Simulation summary

HSE gives rhombohedral ZnHfO₃ in R3c, rhombohedral a calculated energy band gap of 5.39 eV.
r²SCAN predicts that orthorhombic ordered GaP₀.₈Sb₀.₂ in Imm2, orthorhombic has an average volume per atom of 21.7 A^3/atom.
r²SCAN predicts that wurtzite-derived Zn₃MoN₄ (-1% equibiaxial strain in (001)) has a lowest ω_opt(Γ) (< 0 if imaginary) of 108.2 cm-1, an ε_∞ (isotropic average) of 7.060 and a static refractive index n(0) averaged over directions of 2.657.
GGA-PBEsol gives rhombohedral ZnSnAsSb in R3m, rhombohedral a bulk modulus K of 49 GPa.
r²SCAN+D4 predicts that ZnMg3SeTe2S in Pm has a hole conductivity effective mass (directional harmonic mean) of 0.608 m_0, a frequency of the highest optical mode at Γ in the computed cell of 329.8 cm-1 and an energy relative to the composition-weighted average of ZnMg₃SeTe₃ and ZnMg₃SeS₃ in their Pmm2 forms of 22.64 meV per atom.
LDA predicts that cubic VOs in Pm3̄m, cubic has a formation energy per atom of -0.22 eV per atom.
SCAN+rVV10 gives AlB2-type ZrB₂ (-2.4% [11̄00] uniaxial strain, lateral dimensions fixed) an average DOS within approximately ±0.2 eV of the Fermi level of 0.093 states/eV per atom, an elastic strain energy of 11.29 meV per atom and a uniaxial normal stress (compression negative) of -15.23 GPa.
PET-OMat-S (machine-learned potential) gives BaAgGa6 in P4/mmm a lowest ω_opt(Γ) (< 0 if imaginary) of 12.21 cm-1.
r²SCAN predicts that trigonal Cu₃In₃SeS₅ in P31m, trigonal has an average volume per atom of 21.9 A^3/atom.
MS-PBEl gives trigonal Hf₄Al₂CF in P3̄m1, trigonal an average DOS within approximately ±0.2 eV of the Fermi level of 0.477 states/eV per atom.
rev-vdW-DF2 predicts that TiMoSi2 in Immm has a calculated energy band gap of 0.00 eV.
GGA-PBEsol gives cubic perovskite SrFeO3 in Pm-3m a calculated energy band gap of 0.00 eV. In the lab, SrFeO3 (Pm-3m) shows a band gap of 0.0 eV (film, ellipsometry).
PBEsol+D3(BJ) gives monoclinic Au₂SnS₃ in Cc, monoclinic an electron effective mass of 0.31 m_0.
GGA-PBEsol gives monoclinic Al₄SiGe₃P₄ in Cm, monoclinic (-1% equibiaxial strain in (001)) an elastic strain energy of 2.305 meV per atom and an average in-plane normal stress (+ tensile, − compressive) of -1.770 GPa.
HSE gives B2NAs in P-4m2 (+0.8% uniaxial strain along [001]) a cell length a of 2.966 Å, a lattice constant c of 4.301 Å, a mass per unit volume of 4.850 g/cc, an avg. NN distance r_NN of 1.774 Å, a shortest center-to-vertex distance in the N coordination polyhedron of 1.706 Å and a first-shell N bond distance (max.) of 1.706 Å.
HSE12s+SOC gives V6Mo3MnCr2 in Cmmm (+1.2% uniaxial strain along [010]) an average DOS within approximately ±0.4 eV of the Fermi level of 0.597 states/eV per atom.
GGA-PBEsol predicts that rhombohedral KAsF₆ in R3̄, rhombohedral (+3% [0001] uniaxial strain, lateral dimensions fixed) has a lowest ω_opt(Γ) (< 0 if imaginary) of 25.35 cm-1, an ε_∞ (isotropic average) of 1.965, a static refractive index n(0) averaged over directions of 1.402 and a n_e − n_o of 0.011.
GGA-PBEsol gives tetragonal Rb₂NaLiSe₂ in P4̄m2, tetragonal a mass per unit volume of 3.506 g/cc, an avg. NN distance r_NN of 3.034 Å, a cell length a of 4.720 Å, a lattice constant c of 7.628 Å and a mean distance d_avg of the 9 nearest atoms from the Rb site of 3.517 Å.
MACE-MPA-0 (machine-learned potential) gives tetragonal Ag₃GeS₄ in I4̄2m, tetragonal a formation energy per atom of -0.17 eV per atom.
r²SCAN+SOC gives trigonal RbMgAsCl₆ in P312, trigonal a formation energy per atom of -1.57 eV per atom.
rVV10 gives monoclinic Sr₂Ca₂I₃Br₅ in Cm, monoclinic a bulk modulus K of 15 GPa.
PBEsol+D3 gives orthorhombic ordered Mg₀.₇₅Hg₀.₂₅O in Cmmm, orthorhombic (remark: doubtful: it includes the strain energy of another functional's geometry) a formation energy per atom of -2.23 eV per atom.
r²SCAN gives Zr2SiGeO8 in I-4m2 a lowest ω_opt(Γ) (< 0 if imaginary) of 122.6 cm-1.
r²SCAN gives tetragonal Ga₂Te₅ in I4/m, tetragonal (-1.2% equibiaxial strain in (001)) (remark: without LO-TO splitting) a highest phonon wavenumber at q = 0 (without LO–TO splitting) of 237 cm-1.
GGA-PBEsol gives LiIrS2 in P-3m1 an average volume per atom of 15.6 A^3/atom.
GGA-PBEsol gives monoclinic KBiO₂ in C2/c, monoclinic (remark: without LO-TO splitting) a highest phonon wavenumber at q = 0 (without LO–TO splitting) of 513 cm-1.
GGA-PBEsol predicts that rhombohedral In₂Al₂As₃P in R3m, rhombohedral has a lowest ω_opt(Γ) (< 0 if imaginary) of 41.97 cm-1.
PBEsol+DMFT predicts that tetragonal YRu₂P₂ in I4/mmm, tetragonal (+1.12% shear deformation between [100] and [001]) has a calculated energy band gap of 0.00 eV.
GGA-PBEsol gives cubic ZrPtCoAl in F4̄3m, cubic (remark: not the ground state) an average DOS within approximately ±0.2 eV of the Fermi level of 0.800 states/eV per atom, an average electron speed at the Fermi level of 2.776 10⁵ m/s, a spin polarisation in the vicinity of the Fermi level of -20.13 %, a C11 of 159.6 GPa, a C12 of 182.0 GPa and a C44 of 50.07 GPa.
GGA-PBEsol gives cubic LiCaCoH₆ in F4̄3m, cubic a bulk modulus K of 50 GPa.
r²SCAN+rVV10 predicts that SnO in Pca21 (at 4 GPa) (remark: doubtful: the cell's symmetry or starting geometry may have kept it from a lower structure) has a lowest ω_opt(Γ) (< 0 if imaginary) of 72.31 cm-1.
HSE predicts that tetragonal ordered In₀.₂Al₀.₈Sb in I4̄m2, tetragonal (-1.6% equibiaxial strain in (001)) has a calculated lowest direct band-gap energy E_dir of 1.742 eV.